Simulation summary

| Formula | Symmetry | Theory | HSE06 birefringence | Refractive index from the HSE06 hybrid functional | measured |
|---|---|---|---|---|---|
| SbAsTe2Se | P3m1 | HSE06, on the structure from r2SCAN+rVV10, of the electrons alone, at long wavelengths | 1.859 | 5.126 | - |
| SiC₃ | F4̄3m | HSE06, on the structure from r2SCAN, of the electrons alone, at long wavelengths | 0.000 | 2.006 | - |
| WS2 | P31m | HSE06, on the structure from r2SCAN+rVV10, of the electrons alone, at long wavelengths | 2.076 | 3.990 | WS2 (P63/mmc): size of the birefringence 1.31 (roughly, optically negative, for light of 1,550 nm, by spectroscopic ellipsometry, on exfoliated multilayer flakes); WS2 (layered, uniaxial, P63/mmc): refractive index 2.44 (at 1550 nm, along c, spectroscopic ellipsometry) |
| B1 PbS | - | HSE06, on the structure from r2SCAN+rVV10, of the electrons alone, at long wavelengths | 0.000 | 3.647 | refractive index 4.3 (at 632 nm, 298 K) |
| GdAlNb₂O₆ | Ima2 | HSE06, on the structure from r2SCAN, of the electrons alone, at long wavelengths | 0.953 | 2.637 | - |
| RhPS | P213 | HSE06, on the structure from r2SCAN+rVV10, of the electrons alone, at long wavelengths | 0.000 | 3.710 | - |
| VO₂F | Cc | HSE06, on the structure from r2SCAN, of the electrons alone, at long wavelengths | 0.466 | 1.944 | - |
| TiSe3O8 | Ia-3 | HSE06, on the structure from r2SCAN+rVV10, of the electrons alone, at long wavelengths | 0.000 | 2.151 | - |
| PtHfS4 | P2/m | HSE06, on the structure from r2SCAN+rVV10, of the electrons alone, at long wavelengths | 1.021 | 2.973 | - |
| In₂Te₅(I) | - | HSE06, on the structure from r2SCAN+rVV10, of the electrons alone, at long wavelengths | 0.827 | 3.359 | - |
| LiAlO2 | R-3m | HSE06, on the structure from r2SCAN, of the electrons alone, at long wavelengths | 0.087 | 1.658 | LiAlO2 (phase not stated): refractive index 1.6038 (at 589 nm, least principal value) |
| GdAu3O6 | P63mc | HSE06, on the structure from r2SCAN, of the electrons alone, at long wavelengths | 0.583 | 2.308 | - |
| K₃V₅O₁₄ | P31m | HSE06, on the structure from r2SCAN, of the electrons alone, at long wavelengths | 0.401 | 1.931 | - |
| KAsP₂O₇ | C2/c | HSE06, on the structure from r2SCAN, of the electrons alone, at long wavelengths | 0.118 | 1.610 | - |
| SiTe₂ | I4̄2d | HSE06, on the structure from r2SCAN+rVV10, of the electrons alone, at long wavelengths | 0.025 | 2.782 | - |
| ordered K₀.₅Li₀.₅O | P6₃/mmc | HSE06, on the structure from r2SCAN, of the electrons alone, at long wavelengths | 0.159 | 1.579 | - |
| LiBO2 | Pbcm | HSE06, on the structure from r2SCAN, of the electrons alone, at long wavelengths | 0.085 | 1.586 | - |
| CaB₂O₄(I) | - | HSE06, on the structure from r2SCAN, of the electrons alone, at long wavelengths | 0.130 | 1.627 | - |
| Gd₃Ga₅O₁₂ garnet | - | HSE06, on the structure from r2SCAN, of the electrons alone, at long wavelengths | 0.000 | 1.935 | refractive index 1.97 (at 589 nm, gemmological index) |
| HfNbONS₂ | P2₁ | HSE06, on the structure from r2SCAN+rVV10, of the electrons alone, at long wavelengths | 0.199 | 2.955 | - |
| CaSnTe2 | P4/mmm | HSE06, on the structure from r2SCAN+rVV10, of the electrons alone, at long wavelengths | 0.287 | 4.478 | - |
| MgIrSbS₃ | P2₁ | HSE06, on the structure from r2SCAN+rVV10, of the electrons alone, at long wavelengths | 0.120 | 3.181 | - |
| cristobalite-like GeSe₂ | I4̄2d | HSE06, on the structure from r2SCAN+rVV10, of the electrons alone, at long wavelengths | 0.072 | 2.555 | GeSe2 (phase not stated): refractive index 2.83 (at 589 nm, middle principal value) |
| TiSn₄S₆ | Cc | HSE06, on the structure from r2SCAN+rVV10, of the electrons alone, at long wavelengths | 0.077 | 2.765 | - |